Simulation summary

| Compound | Symmetry | measured | Theory | Remark | Result |
|---|---|---|---|---|---|
| stibnite (Sb2S3) | - | - | full matrix elements in PBEsol, on HSE06's bands | - | hole mobility from full matrix elements 45 cm²/(V s) |
| (101)-oriented SmPdGa surface | Pnma | - | DFT (r2SCAN) | - | work function 3.05 eV |
| (111)-oriented HgCd2 surface | I4/mmm | - | DFT (r2SCAN) | - | surface energy 0.47 J/m2 |
| La5C2I9 | P-1 | - | r2SCAN+rVV10 | - | largest acousto-optic figure of merit for longitudinal sound 201.33 10⁻¹⁵ s³/kg; largest Brillouin figure n⁷p²/ρv 2310.1 10⁻⁹ m² s/kg; change of the mean refractive index with pressure 66.16 10⁻³ per GPa; largest stress-optic coefficient 26.4 per TPa |
| TlAlSiO4 | Pnma | - | DFT (r2SCAN) | - | bulk modulus 64 GPa |
| BaSrY4O8 | Pmc21 | - | DFT (r2SCAN) | - | computed band gap 4.00 eV |
| DyAlO3 | Pnma | - | r2SCAN0 | - | electronic permittivity 3.59; lowest optical vibration at Γ 104 cm⁻¹; highest vibration at Γ, with the longitudinal shift 790 cm⁻¹ |
| YCoGa3Ge | Cmcm | - | DFT (r2SCAN) | - | shear modulus 52 GPa; Young's modulus 134 GPa |
| half-Heusler LiZnAs | F-43m | - | r2SCAN, static, by perturbation theory | - | largest static d for like polarisations 119.79 pm/V; powder-averaged static d 87.68 pm/V |
| tondiite (Cu3Mg(OH)6Cl2) | - | Cu3Mg(OH)6Cl2 (P-3m1): volume = 10.88 Å³/atom (293 K, diffraction) | r2SCAN+U | - | volume 10.5 Å³/atom |
| WRu3 | P63/mmc | - | vdW-DF-cx | - | formation energy -0.06 eV/atom |
| CsPbLaF6 | Imm2 | - | DD-RSH-CAM with spin-orbit coupling | - | computed excess of the least direct gap over the band gap by DD-RSH-CAM 0.04 eV |
| Ba2HfSnO6 | Fm-3m | - | DFT (r2SCAN) | - | volume 14.3 Å³/atom |
| ScZrN2 | P4/mmm | - | DFT (r2SCAN) | - | density 5.83 g/cm³; energy above competing phases -7 meV/atom; cohesive energy 6.93 eV/atom; states at Fermi level 0.21 per eV per atom |
| Ge3Te4 | P1 | - | DFT (r2SCAN) | - | volume 29.4 Å³/atom |
| NiHfBr6 | P-31c | - | r2SCAN+U | - | formation energy -1.25 eV/atom |
| Ca3(BO3)P | P63/mmc | - | Boltzmann equation in r2SCAN+rVV10 | - | share of the lattice thermal conductivity that is tunnelling between modes in r2SCAN with dispersion forces at 300 K 8.17 %; ratio of the best direction's lattice thermal conductivity to the worst's at 300 K by the Boltzmann equation in r2SCAN 1.14; lattice thermal conductivity in its worst direction at 300 K by the Boltzmann equation in r2SCAN 3.63 W/(m K); mean width of the phonons, as a share of their frequency, in r2SCAN with dispersion forces at 300 K 2.3 %; mean lattice thermal conductivity at 300 K by the Boltzmann equation in r2SCAN 3.80 W/(m K) |
| Ti2CAs | P63/mmc | - | r2SCAN, with independent particles | - | film's extinction coefficient k at 193 nm 2.18; film's refractive index n at 193 nm 1.65; thickness for an optical density of 3 at 193 nm 49 nm |
| MgZrO3 | R3c | - | DFT (r2SCAN) | - | lattice thermal conductivity in its best direction at 600 K by the Boltzmann equation in r2SCAN 5.23 W/(m K) |
| RhAu7 | Fm-3m | - | DFT (r2SCAN) | - | shear modulus 17 GPa; Young's modulus 49 GPa |
| TiAl3-type NbGa3 | - | - | PBEsol with the coupling to phonons | - | Sommerfeld coefficient γ 1.93 mJ/(mol K²) |
| Ni2MnTe3 | P63/mmc | - | r2SCAN+rVV10, for the best-conducting or the mean polarisation | above a zero of ε1 at 0.25 eV that is too damped to count | energy of the lowest plasmon for the best-conducting or the mean polarisation 17.96 eV |
| (201)-oriented SbSeI surface | Pnma | - | r2SCAN+rVV10 | - | surface energy 0.22 J/m2 |
| CaLaMgTaO6 | Pc | - | hybrid DFT (HSE06) | - | computed least direct gap 5.97 eV; computed band gap with spin-orbit coupling 5.90 eV; density 6.47 g/cm³; energy above competing phases -16 meV/atom |
| In6IrO12 | R-3 | - | hybrid DFT (HSE06) | - | computed least direct gap 1.91 eV; computed band gap with spin-orbit coupling 1.71 eV |
| Ca4Ir6O19 | I23 | - | DFT (r2SCAN) | - | largest atomic moment 0.64 μB; magnetisation 0.00 T; size of the spin polarisation at Fermi level 0.00 %; lead of parallel spins over the best other order -31 meV per magnetic atom |
| RaCaMgAs2 | Cmc21 | - | r2SCAN+rVV10 | - | lattice thermal conductivity along a at 300 K by the Boltzmann equation in r2SCAN 2.27 W/(m K); lattice thermal conductivity along b at 300 K by the Boltzmann equation in r2SCAN 1.56 W/(m K); lattice thermal conductivity along c at 300 K by the Boltzmann equation in r2SCAN 1.79 W/(m K); free path beyond which half of the heat is carried at 300 K by the Boltzmann equation in r2SCAN 41.9 nm; mean lattice thermal conductivity with one isotope of each element at 300 K by the Boltzmann equation in r2SCAN 1.89 W/(m K); share of the heat-carrying phonons' scattering that is by four-phonon collisions at 300 K by the Boltzmann equation in r2SCAN 5.3 % |
| Na2In2GeS6 | Cc | - | the Bethe-Salpeter equation for an X-ray absorption spectrum (on r2SCAN's bands) | at one of S's 6 sites | cross-section at the first peak of the S K edge by the Bethe-Salpeter equation 0.27 Mb |
| Ra4ZrO6 | R-3c | - | DFT (r2SCAN) | - | volume 19.9 Å³/atom |
| N3SO2F | Cc | - | r2SCAN+rVV10 | - | formation energy -0.50 eV/atom |
| (100)-oriented Ti5CoSb2 surface | I4/mcm | - | DFT (r2SCAN) | - | surface energy 1.19 J/m2 |
| CaBiTaO5 | P21/c | - | r2SCANh | - | computed least direct gap 3.97 eV; computed band gap with spin-orbit coupling 3.11 eV; density 7.88 g/cm³; energy above competing phases 53 meV/atom |